DFT results

As measured, FeCl2 (lawrencite, R-3m) has a formation enthalpy of -341.8 kJ/mol (298 K). According to PBE+D2, FeCl2 (C2/m) (remark: not the ground state; doubtful: it includes the strain energy of another functional's geometry) has a heat of formation of -0.77 eV per atom.
At the HSE03 level, VTaO4 (vanadium tantalum oxide) (Cmc21, orthorhombic) shows a net spin moment of 0.00 μ_B/atom.
At the PBE+U level, NbMn6O12 (R-3) shows a heat of formation of -2.09 eV per atom.
At the PBE+D3 level, LaAgGa3 intermetallic (I-4m2, tetragonal) shows a lowest optical phonon frequency at Γ (imaginary shown as negative) of 87.60 cm-1.
At the optB88-vdW level, TaWRu3Co3 (P4mm) shows a V/N of 13.2 A^3/atom.
At the GGA-PBEsol level, C1 Nb3 P2 (R32, rhombohedral) shows a V/N of 14.2 A^3/atom.
Experiment gives O2 Si1 (P6222) a volume of 13.23 Å³/atom (diffraction). At the GGA-PBEsol level, O2 Si1 (P6222, hexagonal) shows a V/N of 14.0 A^3/atom.
At the GGA-PBE level, H1 In1 O1 (Fddd, orthorhombic) (with the lattice vectors of InOF) shows a CBM effective mass of 0.51 mₑ.
According to PW91, NbW3CrN5 (P3m1) has a net spin moment of 0.05 μ_B/atom.
At the PBE+U level, Ba2Sr2Co3F14 (barium strontium cobalt fluoride) (P-62m, hexagonal) shows a cell length a of 7.111 Å and a unit-cell parameter c of 7.216 Å.
At the r²SCAN level, Co3 Ge1 Pt1 Si3 (Pm, monoclinic) (+2.4% (001) biaxial strain) shows a N(E_F) of 0.338 states/eV per atom, an E(ε) − E(0) of 14.53 meV/atom and an average in-plane normal stress (+ tensile, − compressive) of 7.359 GPa.
Measurements on C1 Ni1 O3 (R-3c) find a volume of 9.05 Å³/atom (diffraction). According to MACE-MPA-0 (machine-learned potential), C1 Ni1 O3 (R-3c, rhombohedral) has a V/N of 9.2 A^3/atom.
At the GGA-PBEsol level, Hg2 Mg3 S2 Se3 (R3m, rhombohedral) shows a V/N of 25.8 A^3/atom.
According to LDA, In3 S1 Se2 (Cm, monoclinic) (-1% (100) biaxial strain) has a reciprocal of the direction-averaged inverse hole effective mass of 0.117 mₑ, an E(ε) − E(0) of 1.126 meV/atom and an average in-plane normal stress (+ tensile, − compressive) of -0.685 GPa.
According to HSE06@PBE, InGaAl2N4 (Pm) (+2.25% biaxial strain in the (010) plane) has a computed bandgap of 2.50 eV.
According to r²SCAN+D3(BJ), Cl1 N1 Zr1 (R-3m, rhombohedral) has a reciprocal of the direction-averaged inverse hole effective mass of 0.962 mₑ.